Simulation summary

compound  symmetry  experiment  method  remark  calculated E<sub>g</sub> [eV]
CaAs<sub>2</sub>O<sub>6</sub>  P-31m  -  DD-r2SCANH with spin-orbit coupling  -  7.28
Ag<sub>3</sub>PbF<sub>6</sub>  R-3  -  HSE06 hybrid DFT  -  0.08
CaHgSi<sub>2</sub>P<sub>4</sub>  I-4  -  r2SCANh  -  1.25
Zn<sub>2</sub>ScSbO<sub>6</sub>  R3  -  r2SCANh  -  4.01
Dy$_{2}$PbTe$_{4}$  P2/m, #10  -  HSE06 hybrid DFT  4f levels left out  1.69
HgTeSe<sub>2</sub>  C2/m  -  HSE06 hybrid DFT  -  0.94
In<sub>3</sub>Se<sub>2</sub>  R-3m  -  rev-vdW-DF2  -  0.00
NbW<sub>2</sub>Mo<sub>8</sub>  C2/m  -  r2SCAN meta-GGA  -  0.00
MnGa2S4  I-4  band gap 3.75 eV (single crystal, along c, spectroscopic ellipsometry)  HSE06 hybrid DFT  -  3.52
rock-salt RaSe  -  -  r2SCAN+rVV10  -  2.53
TaO(AsO<sub>4</sub>)  Pnma  -  r2SCAN+rVV10  -  3.70
Rb<sub>5</sub>Sb<sub>2</sub>P<sub>2</sub>  C2/m  -  r2SCAN meta-GGA  -  0.35